DFT results

DFT (r2SCAN) run on δ3-MoN, neutral Mo vacancy defect (VMo) (site 2 of 2), 32-atom supercell, N-rich conditions finished: E_form = 0.1 eV
r2SCAN+rVV10 run on monoclinic Bi₄Sb₂STe₈ (No. 12) finished: hole eff. mass (directional harmonic avg.) = 0.160 mₑ
DFT (PBE) run on orthorhombic FePt₂Ni (No. 47) finished: average DOS within approximately ±0.2 eV of the Fermi level = 1.048 states/eV per atom, ⟨vF⟩ = 3.184 10⁵ m/s, spin polarization near the Fermi level = -30.95 %, largest atomic spin magnetic moment = 2.985 μ_B
DFT (PBEsol) run on tetragonal TiBrCl (No. 129) finished: magnetic moment per atom = 0.7 μ_B/atom
revTPSS run on cubic KNaBiNbO₆ (No. 216) finished: enthalpy of formation = -1.7 eV per atom
DFT (PBE) run on orthorhombic AuCuSn₂ (010) surface (No. 44), thickness t = 16.0 Å finished: calculated band-gap energy = 0.0 eV
DFT (PBE) run on monoclinic Zr₄TiC₅ (100) surface (No. 12), thickness t = 4.7 Å finished: specific surface energy = 3.8 J/m2
r2SCAN+D4 run on rhombohedral BiSbSe₂Te (No. 160), 2D form, 3L (remark: doubtful) finished: E_vac − E_CBM = 4.7 eV
HSE06@PBE run on trigonal LiBSe₂ (112̄0) surface (No. 156), thickness t = 8.8 Å finished: calculated band-gap energy = 2.2 eV
HSE06@PBE run on BiSbS3 (P21/m), sheet, 2 layers finished: E_vac − E_CBM = 5.0 eV
DFT (PBEsol) run on Li3Pb (Fm-3m), Bi substituting for Pb, 1 in 8 finished: average DOS within approximately ±0.4 eV of the Fermi level = 0.316 states/eV per atom
PBE0@PBE run on tetragonal GeSiO₄ (100) surface (No. 113), thickness t = 8.6 Å finished: ionization energy = 10.2 eV
DFT (r2SCAN) run on trigonal Zn₃Si₂GeP₆ (No. 157) finished: average volume per atom = 19 A^3/atom
HSEsol run on cuprite Cu₂O (111) surface, thickness t = 9.8 Å finished: ionization energy = 5.8 eV; vs measured: ionisation energy = 5.78 eV ((111) face, 90 K, 6 eV laser photoemission)
DFT (PBEsol) run on In4GaAs4Sb (R3m) (remark: without LO-TO splitting) finished: highest phonon wavenumber at q = 0 (without LO–TO splitting) = 245 cm-1
hybrid DFT (HSE06) run on RbF, (001) thin film, ~11 Å thick, outermost Rb replaced by Ag finished: calculated band-gap energy = 3.7 eV